Task: estimate the r²SCAN result for Ba<sub>2</sub>LaNbO<sub>6</sub> (space group R-3) (biaxially strained by -0.8% in the (0001) plane).
Answer: strain-induced change in total energy 1.430 meV/atom and half-trace of the in-plane stress tensor (compression negative) -1.741 GPa

Task: estimate the r²SCAN result for ScYInGa (space group P4mm) (lattice parameters set to LaYInGa values).
Answer: DOS near E<sub>F</sub> (about ±0.2 eV) 0.642 states/eV per atom, mean Fermi velocity ⟨v<sub>F</sub>⟩ 4.304 10⁵ m/s, direction-averaged Drude plasma frequency 4.141 eV, basal-plane Drude plasma energy ħω_p 4.202 eV, ω<sub>p</sub> ∥ c 4.016 eV and ρ<sub>0λ</sub> averaged over transport directions 15.87 10⁻¹⁶ Ω m²

Task: estimate the PBEsol+DMFT result for niobium carbide (NbC) (space group P-6m2).
Answer: computed band gap E<sub>g</sub> 0.00 eV
Experiment gives NbC (NaCl type, Fm-3m) a band gap of 0 eV (a metal, no gap).

Q: What does HSE give for InAl<sub>4</sub>P<sub>3</sub>As<sub>2</sub> (space group Imm2) (biaxially strained by -3.6% in the (001) plane)?
A: The unit-cell parameter a is 3.844 angstrom, the lattice constant b is 19.21 angstrom, the c-axis length is 5.837 angstrom, the density ρ is 3.588 g/cc, the mean NN distance is 2.372 angstrom and the minimum first-shell distance around Al is 2.334 angstrom.

Q: What does HSE give for W<sub>3</sub>Rh<sub>5</sub> (space group Amm2)?
A: The enthalpy of formation is -0.25 eV/atom.

Task: estimate the GGA-PBEsol result for TiCu<sub>2</sub>Ga (space group P4/mmm).
Answer: longitudinal acoustic velocity (polycrystalline average) 5.212 km/s, polycrystalline transverse sound velocity 2.523 km/s and Debye temperature (elastic) 355.1 K

Task: estimate the PBEsol+D3(BJ) result for InAl<sub>2</sub>As<sub>2</sub>Bi (space group P3m1).
Answer: Hill shear modulus 26.79 GPa, Young's modulus (Voigt–Reuss–Hill average) 69.92 GPa, stiffness matrix element C11 100.8 GPa, stiffness matrix element C12 43.42 GPa, stiffness matrix element C13 34.22 GPa and stiffness matrix element C33 111.8 GPa

Task: estimate the GGA-PBEsol result for Ba2ReH7 (space group Cm).
Answer: computed band gap E<sub>g</sub> 1.32 eV

Q: What does r²SCAN give for rutile titanium dioxide?
A: The mean atomic volume is 10.4 A^3/atom.
Measurements on TiO2 (P42/mnm) find a volume of 10.40 Å³/atom (diffraction).

Q: What does r²SCAN give for InAlP<sub>2</sub> (space group Pmn2<sub>1</sub>) (remark: without LO-TO splitting)?
A: The ω<sub>max</sub>(Γ) is 429 1/cm.

Q: What does GLLB-SC give for Ruddlesden-Popper barium orthostannate (space group I4/mmm)?
A: The computed band gap E<sub>g</sub> is 5.24 eV.

Q: What does r2SCAN0 give for NaMg2Cd2P3 (space group R-3m)?
A: The computed band gap E<sub>g</sub> is 2.31 eV.

Q: What does r2SCAN+SOC give for L12 zirconium trialuminide (12 GPa)?
A: The DOS near E<sub>F</sub> (about ±0.2 eV) is 0.400 states/eV per atom and the mean Fermi velocity ⟨v<sub>F</sub>⟩ is 7.712 10⁵ m/s.

Q: What does r²SCAN give for MgCd<sub>2</sub>Zn<sub>2</sub>O<sub>5</sub> (space group R3m) (remark: without LO-TO splitting)?
A: The ω<sub>max</sub>(Γ) is 629 1/cm.

Task: estimate the PET-OMat-S (machine-learned potential) result for Hf<sub>2</sub>CrRh (space group P4/mmm).
Answer: stiffness matrix element C44 66.24 GPa, VRH Poisson's ratio 0.322, longitudinal acoustic velocity (polycrystalline average) 4.356 km/s, polycrystalline transverse sound velocity 2.232 km/s and Debye temperature (elastic) 289.8 K

Task: estimate the MACE-MPA-0 (machine-learned potential) result for CdIr<sub>2</sub>Ge<sub>2</sub> (space group I4/mmm).
Answer: enthalpy of formation -0.10 eV/atom

Q: What does r²SCAN give for Cs<sub>2</sub>MgI<sub>3</sub>Cl (space group Immm)?
A: The enthalpy of formation is -1.83 eV/atom.

Task: estimate the PET-MAD-S 1.6 (machine-learned potential) result for Ge2Sn4SiC (space group Amm2) (-0.8% uniaxial strain along [100]).
Answer: lowest ω<sub>opt</sub>(Γ) (< 0 if imaginary) 44.50 1/cm

Task: estimate the LDA result for rock-salt zirconium carbide (biaxially strained by +3% in the (110) plane).
Answer: lowest ω<sub>opt</sub>(Γ) (< 0 if imaginary) 369.5 1/cm

Q: What does PET-MAD-S 1.6 (machine-learned potential) give for Ra<sub>2</sub>LaBiO<sub>6</sub> (space group C2/m)?
A: The Hill shear modulus is 51.87 GPa, the Young's modulus (Voigt–Reuss–Hill average) is 134.7 GPa, the VRH Poisson's ratio is 0.299, the longitudinal acoustic velocity (polycrystalline average) is 4.631 km/s, the polycrystalline transverse sound velocity is 2.481 km/s and the Debye temperature (elastic) is 316.8 K.

Task: estimate the GGA-PBEsol result for TiVGeSi3 (space group C2).
Answer: bulk modulus B<sub>0</sub> 160 GPa

Task: estimate the PET-MAD-S 1.6 (machine-learned potential) result for orthorhombic perovskite lanthanum gallate (shear strain of +3% between the [001] and [010] directions) (remark: without LO-TO splitting).
Answer: ω<sub>max</sub>(Γ) 695 1/cm

Task: estimate the PET-OMat-S (machine-learned potential) result for LaFeF<sub>6</sub> (space group Fm-3m) (biaxially strained by -0.8% in the (110) plane).
Answer: strain-induced change in total energy 0.924 meV/atom and half-trace of the in-plane stress tensor (compression negative) -0.946 GPa

Task: estimate the DD-r2SCANH result for indium monosulfide (InS) (space group Fmm2).
Answer: computed band gap E<sub>g</sub> 2.24 eV
In experiments on InS (β, orthorhombic, Pnnm), the band gap is 2.07 eV (indirect).